DFT results

Compound  Symmetry  Case  lab value  Theory  Remark  Result
InSe  -  (001) film, about 9 Å thick, with Ga for the outermost In  -  LDA  -  work function 4.67 eV
PdZn8  I4/mmm  -  -  r²SCAN+SOC  -  density of states within about 0.4 eV of the Fermi level 0.244 states/eV per atom
Cu3NiO6  Cmmm  nitrogen dopant on an oxygen site (4-fold site), substitution level 1/18  -  GGA-PBEsol  -  density of states within about 0.4 eV of the Fermi level 0.622 states/eV per atom; net spin moment of the cell 0.000 μB; largest spin moment on one atom 0.000 μB
NbLaPO(100) surface  P4/nmm  10.0 Å thin film  -  HSE  -  work function 3.41 eV
Mo4SSe2Te5  Cm  nitrogen dopant on a selenium site (site 2 of 2), substitution level 1/4  -  r²SCAN+rVV10  -  lattice constant a 28.05 Å; lattice constant b 3.412 Å; lattice constant c 5.901 Å; mean distance from the doped site to its 3 nearest neighbours 1.986 Å; change in volume per atom -1.657 %
L21 SnNiRh2  -  palladium dopant on a rhodium site, substitution level 1/16  -  PBEsol+DMFT  -  largest lasting moment of a d shell in the paramagnet 0.751 μB; largest instantaneous moment of a d shell 1.152 μB
Zn2MoHf2  Cmmm  -  -  PET-MAD-S 1.6 (machine-learned potential)  -  formation energy -0.17 eV/atom
CoAg2Ba2O2Se2  I4/mmm  -  band gap = 1.49 eV (optical)  LDA  -  theoretical band gap 0.00 eV
Ag2In2STe3  C2  -  -  r²SCAN  -  formation energy -0.41 eV/atom
In6Au7Sb2  P-3m1  -  -  r²SCAN  -  lattice constant a 4.581 Å; lattice constant c 19.19 Å
CaSb(10-10) surface  P6_3/mmc  12.3 Å thin film  -  LDA  doubtful  work function 3.23 eV
GaBaLiP2(110) surface  C2/m  7.6 Å thin film  -  LDA  -  electron affinity 3.35 eV